First-principles data

B-type Sc2O3 [C2/m] by PBEsol -> formation energy -3.59 eV per atom [expt.: Sc2O3 (Ia-3): formation enthalpy -3.9523 eV/atom (298 K)]
AgW3 [P2/m] by PET-OMAD-S (machine-learned potential) -> formation energy 0.49 eV per atom
CN2Zr3 [C2/m] by PW91 (remark: doubtful: it includes the strain energy of another functional's geometry) -> formation energy -1.56 eV per atom
DyNbS4 [I-4m2] by MACE-MPA-0 (machine-learned potential) -> formation energy -1.16 eV per atom
Mo2Re2S5Se3, two-dimensional (2D) nanosheet by PBE -> formation energy -0.52 eV per atom
BaO2SSi [P4/mmm] by MACE-MPA-0 (machine-learned potential) -> formation energy -1.73 eV per atom
CN3Nb2Ta2 [Cm] by PET-MAD-S 1.6 (machine-learned potential) -> formation energy -1.08 eV per atom
Ce2HfO6 [P-3m1] by SevenNet-l3i5 (machine-learned potential) -> formation energy -3.43 eV per atom
Sb2Ga3As5 [Cm] by LDA (remark: doubtful: the cells may differ in a second way, such as a distortion that only some of them made, so their differences needn't come from the stated change) -> formation energy -0.08 eV per atom
CaO6SrZr2 [Imm2] by PBEsol (remark: doubtful: it includes the strain energy of another functional's geometry) -> formation energy -3.37 eV per atom
IrNi2PtSi4 [Pm] by r2SCAN (remark: doubtful: it includes the strain energy of another functional's geometry) -> formation energy -0.61 eV per atom
CuH6Pb2 [I4/mmm] by r2SCAN -> formation energy 0.39 eV per atom
AlCu6Ni [R-3m] by LDA -> formation energy -0.06 eV per atom
BiSe4V [P-6m2] by PET-OMat-S (machine-learned potential) (remark: doubtful: it includes the strain energy of another functional's geometry) -> formation energy -0.20 eV per atom
tetragonal lanthanum oxyfluoride by PBEsol -> formation energy -3.84 eV per atom [expt.: LaOF (R-3m): formation enthalpy -1211 kJ/mol (powder, 298 K, oxide melt drop solution calorimetry)]
stannite Cu2SiTe4Zn by PBEsol -> formation energy -0.14 eV per atom